- zinc blende gallium phosphide (F-43m): GW (G₀W₀@PBE) calculated band gap 2.20 eV; vs experiment: band gap = 2.24 eV (sphalerite, 298 K)
- IrTi3Si4 (Pm): PBE near-Fermi-level density of states (DOS, window half-width ≈ 0.2 eV) 0.555 states/eV per atom
- GaAs (P63/mmc): GFN1-xTB (tight binding) volume per atom 19.8 A^3/atom; vs experiment: GaAs (F-43m): volume = 22.59 Å³/atom (diffraction)
- Al8Cu2PtRu (C222), -0.75% biaxial strain in the (001) plane: LDA near-Fermi-level density of states (DOS, window half-width ≈ 0.4 eV) 0.415 states/eV per atom, elastic strain energy 0.962 meV/atom, average in-plane stress (tensile positive) -1.722 GPa
- LiInO (P4/mmm), +4.5% biaxial strain in the (110) plane: PBEsol calculated band gap 0.00 eV
- FeZn3C4 (Immm), at 4 GPa: PBE volume per atom 10.0 A^3/atom
- K3SbO4 (I-43m): PBEsol calculated density 3.397 g/cm3, avg. NN distance r_NN 2.217 Å, lattice constant a 6.666 Å, average distance from the O site to its first coordination shell 1.914 Å
- Ga2NSb (P3m1): PBE volume per atom 19.7 A^3/atom
- ThNi2 (P6/mmm): PBEsol near-Fermi-level density of states (DOS, window half-width ≈ 0.2 eV) 1.107 states/eV per atom, mean Fermi velocity ⟨v_F⟩ 2.901 10⁵ m/s, elastic modulus C11 159.8 GPa, elastic modulus C12 164.9 GPa, elastic modulus C13 97.83 GPa, elastic modulus C33 146.5 GPa
- NiPdPtFe (Pmm2), +1.2% biaxial strain in the (001) plane: PBE maximum distance from Ni to its first-shell neighbors 2.708 Å, perpendicular strain ε_⊥ along the (001) normal -1.467 %
- Si5Ge7 (Cm), at 1 GPa: PBEsol calculated band gap 0.16 eV
- wurtzite-derived zinc silicon nitride, +1% biaxial strain in the (001) plane: PBEsol+D3 harmonic average of the effective mass of holes over crystal directions 1.116 m_0, elastic strain energy 2.927 meV/atom, average in-plane stress (tensile positive) 4.448 GPa
- SiSn (P-6m2): GFN1-xTB (tight binding) Voigt–Reuss–Hill shear modulus 22.88 GPa, E_Hill 61.82 GPa, elastic modulus C11 103.1 GPa, elastic modulus C12 54.44 GPa, elastic modulus C13 51.04 GPa, elastic modulus C33 103.2 GPa
- wurtzite aluminum arsenide: CHGNet 0.3.0 (machine-learned potential) elastic modulus C44 13.80 GPa, polycrystalline Poisson's ratio ν (Hill average) 0.405, Vickers hardness predicted by an empirical model 1.800 GPa, isotropic aggregate V_P 4.561 km s⁻¹, polycrystalline shear wave velocity 1.822 km s⁻¹, θ_D^el 214.3 K; vs experiment: AlAs (F-43m): longitudinal speed of sound = 5.7 km/s (approximate, derived from GaAs/AlAs superlattice line frequencies with elastic model, along growth axis, Raman folded acoustic phonons), Debye temperature = 416 K (single crystal); AlAs (sphalerite, F-43m): microindentation hardness = 5 GPa (50 g load); AlAs (zincblende, F-43m): Poisson's ratio = 0.3
- Heusler SnNi2Cu: PET-OMat-S (machine-learned potential) elastic modulus C11 145.6 GPa, elastic modulus C12 153.0 GPa, elastic modulus C44 86.07 GPa
- Cd5Pd5Sr2 (P-6m2): rSCAN near-Fermi-level density of states (DOS, window half-width ≈ 0.4 eV) 0.387 states/eV per atom
- rock salt scandium antimonide: PBE calculated density 5.418 g/cm3, avg. NN distance r_NN 2.945 Å, lattice constant a 5.890 Å, average distance from the Sb site to its 6 nearest neighbors 2.945 Å; vs experiment: a = 5.859 Å (NaCl type)
- Pd6LuNaO8 (Pm-3): PBEsol volume per atom 11.6 A^3/atom
- Al4Se3S (P3m1), -1.5% biaxial strain in the (0001) plane, other dimensions held: PET-OMAD-S+D3(BJ) (machine-learned potential) elastic strain energy 4.093 meV/atom, average in-plane stress (tensile positive) -2.041 GPa
- Ca2ZrRuO6 (C2/m): SevenNet-0 (machine-learned potential) (remark: without LO-TO splitting) maximum zone-center phonon frequency (no LO-TO splitting) 721 cm^-1
- V2ScN2Br (P-6m2), +4.5% uniaxial strain along [1-100]: optB88-vdW volume per atom 13.6 A^3/atom
- In2PAs (Pm): GFN1-xTB (tight binding) volume per atom 27.3 A^3/atom
- SnMg2SiN4 (Aem2): PET-OMat-S+D3(BJ) (machine-learned potential) E_form -0.86 eV per atom
- Al4CoRh2Ru (P4mm): WC near-Fermi-level density of states (DOS, window half-width ≈ 0.2 eV) 0.301 states/eV per atom
- zirconium ditelluride (Pa-3): PBE+D2 (remark: doubtful: it includes the strain energy of another functional's geometry) energy relative to the 1T phase 324.4 meV/atom
- rutile SnO2 (P42/mnm): PBEsol calculated density 6.884 g/cm3, avg. NN distance r_NN 2.062 Å, lattice constant a 4.762 Å, length of lattice vector c 3.206 Å, average distance from the Sn site to its 6 nearest neighbors 2.065 Å; vs experiment: density = 6.95 g/cm³ (cassiterite, single crystal), a = 4.737, c = 3.185 Å (tetragonal)
- manganese aluminate spinel: PBEsol m_e* 0.37 m_0
- SnInPt (P4/mmm): r2SCAN near-Fermi-level density of states (DOS, window half-width ≈ 0.4 eV) 0.320 states/eV per atom
- PbZnAg4La2 (R-3m): PBE volume per atom 23.9 A^3/atom
- Rb2K2Se3S3 (Cm): PBE m_e* 0.53 m_0
- BiIn2Ag2 (P3m1): PET-OMat-S (machine-learned potential) lowest optical-branch frequency at the BZ center (negative for an imaginary mode) 19.41 cm^-1
- Ga2InN3 (Cm), -2% uniaxial strain along [010]: GFN1-xTB (tight binding) volume per atom 14.0 A^3/atom